AgGaSiSe₄ (I4̄, #82)
functional: HSE06
calculated lowest direct bandgap: 2.89 eV

LiAsF₆ (R3̄, #148)
functional: r2SCAN+rVV10
magnetic moment: 0.0 Bohr magnetons per atom

Cs₂TeO₄ (P4₁22, #91), temperature: 300
functional: Boltzmann equation in PET-MAD, on a structure that the potential relaxed and DFT didn't
wave-like tunneling fraction of κL at 300 K from the Boltzmann transport equation with a machine learning potential: 25 %
relative contribution of four-phonon processes to the scattering of heat-carrying modes at 300 K, from the Boltzmann transport equation with a machine-learned potential: 9 %
MLIP-BTE mean free path Λ50 at 50% thermal conductivity accumulation at 300 K: 3.7 nm

Bi₄S₃Br₆ (P31m, #157)
functional: r2SCAN+D4
calculated lowest direct bandgap: 1.87 eV

Rb2PdAs2 (Cmcm)
functional: HSE06
calculated energy band gap: 1.6 eV

CrFeP₄ (P2/m, #10)
functional: r²SCAN
theoretical density: 4.68 g/cm3
atomisation energy per atom: 4.00 eV atom⁻¹

LiTh₃AsO₅ (P4/nmm, #129)
functional: HSE06
calculated lowest direct bandgap: 1.60 eV

SnO (Iba2, #45)
functional: r2SCAN+rVV10
average volume per atom: 20 A^3/atom
measured: SnO (P4/nmm): volume = 17.46 Å³/atom (diffraction)

K₂TiO₃ (Cmcm, #63)
functional: HSE06
calculated lowest direct bandgap: 5.19 eV

KGa₂I₂Br₅ (P1, #1)
functional: r2SCAN+rVV10
theoretical density: 3.94 g/cm3
energy relative to the most stable decomposition products: 16 meV atom⁻¹
atomisation energy per atom: 2.79 eV atom⁻¹

Tl2HgBr4 (P4/mmm)
functional: r²SCAN
theoretical density: 6.96 g/cm3
energy relative to the most stable decomposition products: 25 meV atom⁻¹
atomisation energy per atom: 2.21 eV atom⁻¹

BaPoO3 (Imma)
functional: r²SCAN
magnetic moment: 0.0 Bohr magnetons per atom

SnSe (P213)
functional: r²SCAN
average volume per atom: 29 A^3/atom
measured: SnSe (Fm-3m): volume = 27.27 Å³/atom (diffraction)

CaVB4 (P6/mmm)
functional: PBEsol
theoretical density: 3.92 g/cm3
density of states at the Fermi level: 0.41 per eV per atom

LiScAs₂O₇ (C2, #5)
functional: r²SCAN
average volume per atom: 12 A^3/atom

Na₂VO(P₂O₇) (P4bm, #100)
functional: r2SCAN+U
average volume per atom: 13 A^3/atom
measured: Na2VO(P2O7) (P21/c): volume = 12.26 Å³/atom (diffraction)